Computed values

NbRuO4 in Cmmm, +2% biaxial strain in the (001) plane by PBEsol -> net magnetization 0.15 μB/atom
Ga3AlAs3Sb in P3m1 by GFN1-xTB (tight binding) -> c44 19.08 GPa, Poisson's ratio (Hill) 0.325, estimated Vickers hardness (empirical correlation) 3.527 GPa, polycrystalline longitudinal sound velocity 4.278 km s⁻¹, shear sound speed (polycrystalline) 2.177 km s⁻¹, elastic Debye temperature θD 249.9 K
AlGaIn2O6 in Cm by r2SCAN -> theoretical Eg 1.85 eV
Ti2CaPbO6 in R3m by PBEsol -> mean atomic volume 11.9 Å^3/atom
NiMn in P4/mmm, +1.5% uniaxial strain along [001], other dimensions held by PBE (remark: doubtful) -> DOS near EF (about ±0.4 eV) 0.935 states/eV per atom
VTi3O8 in Cm, +1% biaxial strain in the (001) plane by PBE -> first-shell Ti bond distance (max.) 2.166 Å, ε⊥ (normal to the (001) plane) -0.850 %
Al12EuLi16 in I-43m by PBE+U -> a 10.18 Å
GaCuS2 in P4/mmm, +1% uniaxial strain along [001] by CHGNet 0.3.0 (machine-learned potential) (remark: without LO-TO splitting) -> highest phonon wavenumber at q = 0 (without LO–TO splitting) 185 cm⁻¹; vs observed: unstrained GaCuS2 (chalcopyrite, I-42d): highest zone-centre phonon 372 cm⁻¹ (Raman spectroscopy)